Computed values

## triclinic AlCuSTe in P1
MACE-MPA-0 (machine-learned potential) results
average volume per atom: 23 Å^3/atom

## rhombohedral Bi$_2$MgSn$_2$ in R$\bar{3}$m
PBEsol results
average volume per atom: 29 Å^3/atom

## beta-Sn in I41/amd
r²SCAN results
average volume per atom: 28 Å^3/atom
experiment: volume = 27.05 Å³/atom (diffraction)

## tetragonal Nb$_3$Pt$_4$ in I4/mmm
PET-OMAD-S (machine-learned potential) results
average volume per atom: 16 Å^3/atom

## fluorite-type O$_2$Sn in Fm$\bar{3}$m
LAK results
average volume per atom: 11 Å^3/atom
experiment: O2Sn (P42/mnm): volume = 11.92 Å³/atom (diffraction)

## monoclinic AuCNO in Pm
r2SCAN+rVV10 results
average volume per atom: 14 Å^3/atom

## monoclinic C$_{14}$H$_{18}$Ag$_2$Cl$_4$N$_2$ in C2/m, -1.5% biaxial strain in the (001) plane
rVV10 results
average volume per atom: 11 Å^3/atom

## tetragonal Ce$_3$La$_3$MgSn in P$\bar{4}$m2
SevenNet-l3i5 (machine-learned potential) results
average volume per atom: 30 Å^3/atom

## orthorhombic ordered BaHf$_{0.5}$Zr$_{0.5}$F$_6$ in C222, +1% biaxial strain in the (100) plane
r²SCAN results
average volume per atom: 15 Å^3/atom

## orthorhombic NbSbV$_2$ in Ama2
PBEsol results
average volume per atom: 16 Å^3/atom

## hexagonal AlGaMg$_4$O$_7$ in P6$_3$/mmc
SevenNet-0 (machine-learned potential) results
average volume per atom: 11 Å^3/atom

## hexagonal Au$_2$Pb$_3$ in P6$_3$/mmc, +1% biaxial strain in the (0001) plane
r²SCAN results
average volume per atom: 27 Å^3/atom

## Ta3Ru4Cu in Pmmm, +1% uniaxial strain along [001]
PBEsol results
average volume per atom: 15 Å^3/atom

## orthorhombic Ge$_2$NbRu$_4$Si$_2$Zr$_2$ in Immm
r²SCAN results
average volume per atom: 16 Å^3/atom

## monoclinic ordered Hf$_{0.5}$Ti$_{0.5}$S$_{0.5}$SeTe$_{0.5}$ in Pm
r2SCAN+D3(BJ) results
average volume per atom: 25 Å^3/atom

## rhombohedral PY$_5$ in R$\bar{3}$m
PBEsol results
average volume per atom: 29 Å^3/atom

## cubic InIrMgZr in F$\bar{4}$3m
PBEsol results
average volume per atom: 18 Å^3/atom

## monoclinic Ga$_2$La$_2$N$_2$PdPt in P2$_1$/m
PBEsol results
average volume per atom: 17 Å^3/atom

## rhombohedral Al$_2$NP in R3m, at 6 GPa
r²SCAN results
average volume per atom: 14 Å^3/atom

## Li3TaO4 in Pmn21, at 2.5 GPa
r²SCAN results
average volume per atom: 10 Å^3/atom
experiment: Li3TaO4 (C2/c) at ambient pressure: volume = 9.43 Å³/atom (293 K, diffraction)

## trigonal CoF$_6$GaK in P312
PET-OMat-S (machine-learned potential) results
average volume per atom: 16 Å^3/atom

## BaSrCaPbSe4 in P-1, P-1 order
r²SCAN results
average volume per atom: 31 Å^3/atom

## ScMn2Ga4 in I4/mmm
MACE-MPA-0 (machine-learned potential) results
average volume per atom: 15 Å^3/atom

## hexagonal CoMn$_6$Ni in P$\bar{6}$m2
PET-OMat-S (machine-learned potential) results
average volume per atom: 11 Å^3/atom